Simulation summary

At the r2SCAN+D3(BJ) level, In₂TeSe (P6̄m2, #187) shows an atomic volume of 32.7 Å3/atom.
At the r²SCAN level, RbKAuBr₄ (Pmmm, #47) shows a DOS within ~0.2 eV of E_F of 0.411 states/eV per atom.
At the PBEsol level, KHgF3 (Pm-3m) shows a compression modulus of 58 GPa.
According to LDA, ScHfCu₄Ga₂ (P4/mmm, #123) (remark: doubtful: it relaxed to a cell whose proportions differ from the given one's by over 8%) has a DOS within ~0.2 eV of E_F of 0.568 states/eV per atom.
According to SCAN+rVV10, simple cubic phosphorus has an atomic volume of 14.2 Å3/atom. Measurements on P (Cmce) find a volume of 19.03 Å³/atom (293 K, diffraction).
According to HSE06, cadmium germanium phosphide chalcopyrite (+3% biaxial strain in the (001) plane) has a computed direct band gap of 1.452 eV, an E(ε) − E(0) of 11.83 meV per atom and an average of the two in-plane principal stresses (tension taken as positive) of 2.760 GPa. In experiments on unstrained CdGeP2 (I-42d), the band gap is 1.8 eV.
At the PBEsol+DMFT level, Ta₂VSnSe₈ (P3m1, #156) (-1% uniaxial strain along [11-20]) shows a computed band gap of 0.00 eV.
At the SevenNet-0 (machine-learned potential) level, HfNiAgAl (F-43m) (remark: without LO-TO splitting) shows an ω_max(Γ) of 244 cm^-1.
At the GFN1-xTB (tight binding) level, In₇P₄As₃ (R3m, #160) (R3m order with 43% unlike pairs) shows a ΔE relative to the R3m ordered structure (29% unlike pairs) of -2.396 meV per atom.
At the LDA level, TiMo₂SnS₈ (P2/m, #10) (at 4 GPa) shows a DOS within ~0.4 eV of E_F of 0.370 states/eV per atom.
According to PBEsol, LiAg2TaSe4 (I-4) (-1.5% uniaxial strain along [100]) (remark: doubtful) has a directionally averaged hole effective mass (harmonic mean) of 0.797 m0.
At the vdW-DF-cx level, W2IrPtNi2 (P4mm) (remark: doubtful) shows a DOS within ~0.2 eV of E_F of 0.933 states/eV per atom.
At the rVV10 level, C7H8P4Te (P21) shows a directionally averaged hole effective mass (harmonic mean) of 0.905 m0.
According to LDA, Ag₂CrO₂ (P3̄m1, #164) (spins 120° spiral) has a computed band gap of 0.00 eV.
According to MACE-MPA-0 (machine-learned potential), BaPbGe₂O₆ (Fm3̄m, #225) (remark: without LO-TO splitting) has an ω_max(Γ) of 624 cm^-1.
At the PBEsol+DMFT level, V₆CSb (R3̄, #148) shows a computed band gap of 0.00 eV.
At the GW (G0W0 from PBE) level, SnGeO₄ (I4̄m2, #119) shows a computed direct band gap of 3.981 eV.
At the r2SCAN+rVV10 level, SnPb₃O₆ (R3, #146) shows a crystal density of 8.369 g cm⁻³, an avg. NN distance r_NN of 2.132 Å, a unit-cell edge length a of 5.596 Å and an avg. 1NN shell distance (Pb site) of 2.240 Å.
According to r2SCAN+rVV10, C₆H₁₂Cl₂HgN₄Se₃ (P1̄, #2) has an E_form of -0.16 eV per atom.
According to PBEsol, LaCu₅ (F4̄3m, #216) has an E_form of -0.09 eV per atom. In experiments on LaCu5 (P6/mmm), the formation enthalpy is -75.7 kJ/mol (298 K).
According to MS1, HfTaNb (P3m1) has an atomic volume of 18.9 Å3/atom.
According to rVV10, W₂Pt₂Se₅Te₃ (P3m1, #156) has a DOS within ~0.4 eV of E_F of 0.456 states/eV per atom.
According to LDA, LaCoSn (P4/nmm, #129) has a compression modulus of 74 GPa.
At the PBEsol level, ThCr2Si2-type ScCo₂Si₂ shows a DOS within ~0.4 eV of E_F of 0.547 states/eV per atom.
According to rev-vdW-DF2, Sn₂TiTe₆ (C2/m, #12) has a DOS within ~0.2 eV of E_F of 0.634 states/eV per atom.
At the GW (G0W0 from PBE) level, lithium bromide (LiBr) (Pm3̄m, #221) shows a computed band gap of 4.91 eV. When LiBr (Fm-3m) is measured, the band gap is 7.9 eV.
According to r2SCAN+rVV10, V₂Re₂S₃Te₅ (P3m1, #156) (on the lattice of Mo2Re2S3Te5) (remark: doubtful) has a net magnetization of 0.24 Bohr magnetons per atom.
According to HSE06, MnCoGe (P6₃/mmc, #194) (-0.75% uniaxial strain along [11-20]) has a net magnetization of 1.56 Bohr magnetons per atom. Experiment gives unstrained MnCoGe (Ni2In type, P63/mmc) a saturation moment per atom of 0.92 μB (approximate).
According to PBEsol+SOC, neptunium monoselenide (NpSe) (Fm3̄m, #225) has a DOS within ~0.2 eV of E_F of 2.937 states/eV per atom, a largest local magnetic moment (spin contribution) of 3.205 μB and a largest magnitude of the atomic orbital moment μ_L of 3.038 μB. As measured, it has an ordered moment of 1.3 μB (for Np).
At the rMS-RPBEl level, IrNi₅ (P6̄2m, #189) shows a DOS within ~0.2 eV of E_F of 1.290 states/eV per atom, a spin polarization near the Fermi level of -54.31 % and a largest local magnetic moment (spin contribution) of 0.797 μB.
According to r²SCAN, V₄N (Pm3̄m, #221) has an E_form of -0.54 eV per atom.
According to r²SCAN, LaSeO (Cmce, #64) has a computed direct band gap of 1.744 eV.